First-principles data

Task: estimate the r²SCAN+D3 result for iridarsenite (iridium diarsenide).
Answer: formation enthalpy -0.58 eV per atom

Q: What does BEEF-vdW give for zincblende magnesium sulfide?
A: The average volume per atom is 23.3 Å^3/atom.
Measurements on MgS (Fm-3m) find a volume of 17.61 Å³/atom (diffraction).

Task: estimate the vdW-DF3-opt2 result for CsYZnSe₃ in Cmcm.
Answer: average volume per atom 29.4 Å^3/atom
In experiments on it, the volume is 29.82 Å³/atom (153 K, diffraction).

Task: estimate the r²SCAN+D4 result for xenotime YPO4 in I41/amd (remark: the highest of several in any direction).
Answer: zone-center LO phonon frequency 1190 cm⁻¹

Task: estimate the B3LYP result for Fe2Mo3O8 in P63mc.
Answer: calculated smallest direct band-gap energy E_g,dir 2.33 eV
Experimentally, it has a band gap of 1.0 eV (polar hexagonal A2Mo3O8 (kamiokite type), single crystal, optical transmittance).

Q: What does HSE06 give for tetragonal silver thiogallate?
A: The Debye temperature is 265 K.
In the lab, AgGaS2 (I-42d) shows a Debye temperature of 255 K.

Task: estimate the revTPSS result for V₅Ge₃ in I4/mcm.
Answer: average volume per atom 13.4 Å^3/atom
Experiment gives V5Ge3 (P63/mcm) a volume of 14.23 Å³/atom (diffraction).

Task: estimate the DD-RSH-CAM with spin-orbit coupling result for BaPd(IO₃)₄ in P1 (geometry: r2SCAN).
Answer: calculated smallest direct band-gap energy E_g,dir 5.78 eV
As measured, it has a band gap of 1.97 eV (UV-vis diffuse reflectance).

Q: What does LDA give for bismuth zinc oxyborate in Pba2?
A: The static relative permittivity is 19.1.
In experiments on it, the static permittivity is 18.3 (orthorhombic, single crystal, 298 K, component eps33, constant stress).

Task: estimate the HSE06+D3 result for santarosaite (copper metaborate).
Answer: unit-cell parameter a 11.427 Å and lattice parameter c 5.594 Å
Measurements on it find a = 11.506, c = 5.644 Å (tetragonal).

Task: estimate the r2SCAN result for dicobalt boride in I4/mcm.
Answer: average volume per atom 8.6 Å^3/atom
When it is measured, the volume is 8.85 Å³/atom (diffraction).

Q: What does PBE0 give for PbFeO(BO₃) in Pnma (remark: in its own antiferromagnetic order)?
A: The net magnetization is 0.00 μ_B/atom.

Task: estimate the revPBE+D3 result for Sr2InNbO6 in P21/c.
Answer: formation enthalpy -2.61 eV per atom

Task: estimate the PET-OMAD, harmonic, on a structure that the potential relaxed and DFT didn't result for beta-potassium sulphate (remark: without LO-TO splitting).
Answer: highest optical phonon frequency at Γ 1136 cm⁻¹
When it is measured, the highest zone-centre phonon is 1146 cm⁻¹ (powder, Raman).

Task: estimate the r²SCAN+rVV10 result for iodargyrite (silver iodide).
Answer: average volume per atom 34.6 Å^3/atom
Measurements on it find a volume of 34.03 Å³/atom (diffraction).

Q: What does r²SCAN+rVV10 give for 2H-tin disulfide?
A: The calculated smallest direct band-gap energy E_g,dir is 2.20 eV.
Measurements on it find a smallest direct gap of 2.88 eV (CdI2 type (C6), direct transition, optical absorption).

Q: What does LC-ωPBE give for KAg₂SbS₄ in I4̄2m (after r2SCAN+rVV10 structural relaxation)?
A: The calculated VBM–CBM gap is 6.16 eV.

Task: estimate the vdW-DF3-opt2 result for AlB2-type magnesium diboride (remark: without LO-TO splitting).
Answer: highest optical phonon frequency at Γ 685 cm⁻¹

Q: What does revPBE+D3 give for green phase Er211 (remark: 4f moments left out)?
A: The spin magnetic moment μ_S on the copper atom is 0.55 μ_B.

Task: estimate the PBEsol result for Tl₂Hg₃Se₄ in C2/c.
Answer: average volume per atom 27.2 Å^3/atom
As measured, it has a volume of 27.26 Å³/atom (293 K, diffraction).

Task: estimate the r²SCANh result for L12 TaRh₃ in Pm3̄m.
Answer: unit-cell parameter a 3.852 Å
In the lab, it shows a = 3.86 Å (L1_2).

Q: What does PBE give for strontium hexaboride in Pm3̄m?
A: The unit-cell parameter a is 4.196 Å.
Experiment gives SrB6 (Pm-3m) a = 4.198 Å.

Task: estimate the rVV10 result for triclinic copper tungstate.
Answer: calculated smallest direct band-gap energy E_g,dir 0.68 eV

Task: estimate the vdW-DF3-opt2 result for cubic Laves phase TmPt₂.
Answer: formation enthalpy -1.12 eV per atom